| Crystal | Space group | System | Functional | Average volume per atom [Å³/atom] | observed |
|---|---|---|---|---|---|
| trigonal ordered Si₀.₃₇₅Ge₀.₆₂₅ | P3m1 | - | PET-OMat-S (machine-learned potential) | 22.4 | - |
| KScHf2O6 | Amm2 | - | MACE-MPA-0 (machine-learned potential) | 14.1 | - |
| tetragonal Zn₈Mn₄La | I4/mmm | - | GGA-PBEsol | 15.1 | - |
| rhombohedral ordered ZnSe₀.₅Te₀.₅ | R3m | under biaxial strain of -2.4% in the (0001) plane | PET-MAD-S 1.6 (machine-learned potential) | 24.7 | - |
| tetragonal Ni₅PtFe₆ | P4/mmm | -0.8% uniaxial strain parallel to [110] | EAM (force field) | 11.5 | - |
| alpha-PbCsBr₃ | - | - | GGA-PBEsol | 40.6 | volume 40.45 Å³/atom (diffraction) |
| MnFe2Co | Cmmm | +1.5% biaxial strain in the (100) plane | PET-OMat-S (machine-learned potential) | 11.4 | - |
| hexagonal PdFe | P6̄m2 | - | PBE+D2 | 13.4 | - |
| SrNbO3 | Pm-3m | at 20 GPa | GGA-PBEsol | 11.9 | SrNbO3 (Pnma) at ambient pressure: volume 13.07 Å³/atom (diffraction) |
| monoclinic Zn₂Te₃O₈ | C2/c | - | GGA-PBEsol | 14.5 | volume 14.82 Å³/atom (diffraction) |
| monoclinic MnLaKO₃ | C2/m | - | PBE+U | 16.8 | - |
| orthorhombic CdGaCu | Pmmm | under biaxial strain of -0.75% in the (001) plane | GGA-PBEsol | 17.4 | - |